Computed values

trigonal ZrPCl (space group No. 156), -2.4% biaxial strain in the (0001) plane by LDA (remark: without LO-TO splitting) => ω_max(Γ) 377 1/cm
monoclinic Ni8Ge3Si5 (space group No. 6), -0.75% biaxial strain in the (001) plane by PBEsol => density of states N(E) averaged over approximately EF ± 0.4 eV 0.286 states/eV per atom, energy relative to the unstrained structure 1.396 meV per atom, ⟨σ∥⟩ (tension positive) -2.288 GPa
tetragonal ZrWO5 (space group No. 107) by PBEsol (remark: doubtful) => hole effective mass mh* harmonically averaged over directions 1.537 m_0
trigonal Al3NPAs (space group No. 156) by PBEsol (remark: without LO-TO splitting) => ω_max(Γ) 662 1/cm
hexagonal Ta2Nb3C5 (space group No. 187) by PBEsol => mean atomic volume 11.3 A^3/atom
Hf2TiS6, 2D sheet by HSE06 => IP 6.63 eV
gamma-P3N5 (space group No. 44), -2.4% uniaxial strain along [001] by PET-MAD-S 1.6 (machine-learned potential) => mean atomic volume 9.2 A^3/atom; vs lab value: unstrained P3N5 (Imm2): volume = 9.25 Å³/atom (diffraction)
monoclinic Y4AlGaN6 (space group No. 8), on the lattice of In4AlGaN6 by r2SCAN => mean nearest-neighbor separation 2.010 Å, mean bond length between the Y site and its 4 nearest neighbours 2.231 Å
monoclinic Sr3CoPtO6 (space group No. 9) by r2SCAN => magnetic moment per atom 0.27 μB/atom
2H-WS2 (space group No. 194) by r2SCAN+rVV10 => frequency of the lowest Γ-point optical mode (negative values denote imaginary frequencies) 25.18 1/cm
monoclinic Mg7ZnO8 (space group No. 10), -3% biaxial strain in the (010) plane by PBE => longest O bond length in the first coordination shell 2.148 Å, strain along the (010) plane normal 1.564 %
TiNb3Al2C2 (space group P-3m1), +1% biaxial strain in the (0001) plane by PBE => mean atomic volume 14.6 A^3/atom
orthorhombic AsTaO4 (space group No. 65) by RPBE => hole effective mass mh* harmonically averaged over directions 1.986 m_0
K6TiMnO7 (space group Pc) by PBE+U => lattice parameter along the a axis 6.629 Å, length of lattice vector b 9.302 Å, length of lattice vector c 11.37 Å, conventional unit cell angle β 123.2 degrees
orthorhombic W2PdNi (space group No. 47) by PBE => density of states N(E) averaged over approximately EF ± 0.2 eV 0.970 states/eV per atom, average electron speed at the Fermi level 3.346 10⁵ m/s
tetragonal HfZr3O8 (space group No. 115), +2% uniaxial strain along [110] by PBEsol => calculated band gap 3.88 eV
rhombohedral Al2O3 (space group No. 160) by PBEsol => static dielectric constant 12.6; vs lab value: Al2O3 (α, corundum, R-3c): static permittivity = 9.5 (at 1 MHz)
Li2CO3 (space group P63/mmc) by HSE06@PBE => calculated direct gap Eg,dir 5.867 eV; vs lab value: Li2CO3 (C2/c): optical gap = 7.5 eV (roughly, between 7.1 and 7.6 eV by the onset's assumed shape, at 295 K, by reflection electron energy loss spectroscopy)
orthorhombic LiCuHgI4 (space group No. 16) by MACE-MPA-0 (machine-learned potential) => mean atomic volume 37.3 A^3/atom
rhombohedral AgTaO3 (space group No. 167), -0.75% uniaxial strain along [0001] by PBEsol => lattice parameter along the a axis 5.493 Å, length of lattice vector c 13.72 Å, ρ 9.362 g/cm³, mean nearest-neighbor separation 2.066 Å, smallest first-neighbour distance of tantalum 1.991 Å, longest Ta bond length in the first coordination shell 1.991 Å; vs lab value: unstrained AgTaO3 (perovskite type): density = 9.244 g/cm³ (X-ray cell volume)
monoclinic CoPd2Fe (space group No. 10) by PET-OMat-S (machine-learned potential) (remark: without LO-TO splitting) => ω_max(Γ) 255 1/cm
KLi3H8N4 (space group I-4) by PET-OMAD-S (machine-learned potential) => frequency of the lowest Γ-point optical mode (negative values denote imaginary frequencies) 91.45 1/cm
orthorhombic PbTiO2S (space group No. 38) by LDA => mean atomic volume 15.1 A^3/atom
monoclinic In2Ge2O7, -2.4% uniaxial strain along [001] by PBE+D3 => conduction-band effective mass 0.24 m_0